Hf<sub>2</sub>TiS<sub>6</sub>, neutral S-on-Hf antisite defect in a sheet, 36-atom supercell, referenced to the pure elements by r²SCAN+D3(BJ) (remark: doubtful: it includes the strain energy of another functional's geometry) -> defect formation energy 6.6 eV
rhombohedral tetracesium lead hexabromide, Au-on-Pb substitution, 1 in every 4 substituted by r²SCANh -> theoretical max. energy gap near E<sub>F</sub> 2.548 eV, theoretical E<sub>gap</sub> (HOMO-LUMO) 1.446 eV, net magnetic moment of the simulation cell (spin only) 1 Bohr magnetons, maximum local spin moment 0.410 Bohr magnetons [measured: undoped Cs4PbBr6 (R-3c): optical gap = 3.6 eV (powder, 295 K, diffuse reflectance)]
ZrPtIn5 (space group P4/mmm), neutral In interstitial, 28-atom cell, from the pure elements by PET-OMat-S (machine-learned potential) -> defect formation energy 2.2 eV
BaMg<sub>2</sub>Ga<sub>6</sub> (space group Immm) by PET-OMat-S (machine-learned potential) -> G<sub>VRH</sub> 25.68 GPa, VRH-averaged elastic modulus E 64.33 GPa, Hill-averaged Poisson ratio 0.253, isotropic aggregate V<sub>P</sub> 3.980 km s⁻¹, transverse acoustic velocity v<sub>T</sub> in polycrystalline form 2.290 km s⁻¹, Debye characteristic temperature from elastic data 267.2 K